DFT results

Calculations on BaFBr in P-6m2 with LDA yield a theoretical energy gap of 4.17 eV. When BaFBr (P4/nmm) is measured, the optical gap is 7.6 eV (excitation spectrum threshold).
Calculations on Pt3Zn in I4/mmm, tetragonal with r2SCAN yield a lowest q = 0 optical phonon frequency ν_opt (minus sign if imaginary) of 79.09 cm⁻¹.
With HSE06, we obtain for TaNb3Au in Cmmm a DOS near E_F (about ±0.4 eV) of 0.757 states/eV per atom and an excess enthalpy over a mechanical mixture of Fmmm Ta4Au and Fmmm Nb4Au of -10.11 meV/atom.
With r2SCAN, we obtain for TiSnS2Se2 in Pm (at 2 GPa) a DOS near E_F (about ±0.2 eV) of 0.202 states/eV per atom.
Calculations on Y3SeS2 in P-3m1, trigonal with r2SCAN yield a formation enthalpy of -2.21 eV atom⁻¹.
With vdW-DF2, we obtain for BaMgAsBr in P4/nmm a harmonic mean of the directional hole effective masses of 1.100 m₀, a modulus of rigidity (Hill average) of 12.37 GPa, a Hill-averaged Young's modulus of 32.48 GPa, a single-crystal elastic constant C11 of 46.36 GPa and a single-crystal elastic constant C12 of 25.80 GPa.
With LAK, we obtain for HZnOF in Pnma, orthorhombic (+1.5% shear strain between [100] and [010]) a theoretical energy gap of 3.33 eV. Experiment gives unstrained HZnOF (Pna21) an optical gap of 3.6 eV (298 K, direct transition assumed, UV-Vis Tauc plot).
Calculations on Cu2NiSiO4 in P2/m, monoclinic (+1.6% uniaxial strain along [001], other dimensions held) with HSE06 yield a mean nearest-neighbour (NN) spacing of 1.845 Å, a minimum first-shell coordination distance d_min of Cu of 1.876 Å and a first-shell Cu bond distance (max.) of 1.890 Å.
With r2SCAN, we obtain for Al4AsSb3 in Pmm2 a formation enthalpy of -0.34 eV atom⁻¹.
Calculations on Ba2VO4 in I4/mmm (+2% biaxial strain in the (100) plane) with optB86b-vdW+U yield a net magnetization of 0.14 μB per atom.
Calculations on FrRuCl6 in R-3, rhombohedral with PBEsol (remark: not the ground state) yield a bulk modulus of 10 GPa.
Calculations on chalcopyrite BeGeN2 with PBEsol yield a lowest q = 0 optical phonon frequency ν_opt (minus sign if imaginary) of 256.0 cm⁻¹, a mean clamped-ion dielectric constant of 5.319, a mean phonon thermal conductivity κ_ph at a temperature of 300 K of 75.26 W m-1 K-1, a lattice thermal conductivity perpendicular to the c axis at 300 K of 71.39 W m-1 K-1, a lattice thermal conductivity κ_L along c at 300 K of 82.98 W m-1 K-1 and an isotopically pure lattice thermal conductivity κ_pure at 300 K, averaged over x, y and z of 92.85 W m-1 K-1.
With PBEsol, we obtain for TiFeMo in Imma, orthorhombic an average volume per atom of 14.1 Å³ per atom.
With HSE06, we obtain for Sr3GaO in Pm-3m, cubic (remark: without LO-TO splitting) a highest phonon wavenumber at q = 0 (without LO–TO splitting) of 236 cm⁻¹.
Calculations on Zr2ZnIn in Pmmm, orthorhombic with HSE06 yield a lowest q = 0 optical phonon frequency ν_opt (minus sign if imaginary) of 115.3 cm⁻¹.
With PBEsol, we obtain for InCdAs2 in P2/m a lowest q = 0 optical phonon frequency ν_opt (minus sign if imaginary) of 51.03 cm⁻¹.
Calculations on Y2In2Se in R-3m, rhombohedral with PBEsol yield a ρ_0λ along c of 30.57 10⁻¹⁶ Ω m², a Poisson's ratio (Voigt–Reuss–Hill average) of 0.275, a longitudinal wave speed c_L in a polycrystal of 4.207 km s⁻¹, a v_t (polycrystal) of 2.344 km s⁻¹ and a Debye temperature from elastic wave velocities of 266.6 K.
Calculations on Ti3IrAgIn3 in P-6, hexagonal with PBEsol yield a bulk modulus of 116 GPa.
With r2SCAN+D4, we obtain for LiLuC2O6 in R-3, rhombohedral a CBM effective mass of 1.04 m₀.
Calculations on AlBP2 in P3m1, trigonal (+0.5% uniaxial strain along [1-100]) with r2SCAN+D3(BJ) yield a theoretical E_g (direct) of 1.537 eV.
With SCAN+rVV10, we obtain for ZrGaSe in P4/nmm, tetragonal an average volume per atom of 19.1 Å³ per atom.
With PBEsol, we obtain for inverse Heusler Fe2CoSi in F-43m a theoretical energy gap of 0.00 eV.
Calculations on BaSrHgP2 in Cmc21, orthorhombic with PBEsol yield a lowest q = 0 optical phonon frequency ν_opt (minus sign if imaginary) of 51.78 cm⁻¹.
With DD-RSH-CAM, we obtain for SrLa2SnO6 in R-3, rhombohedral (-4.5% uniaxial strain along [11-20], other dimensions held) a theoretical energy gap of 6.92 eV.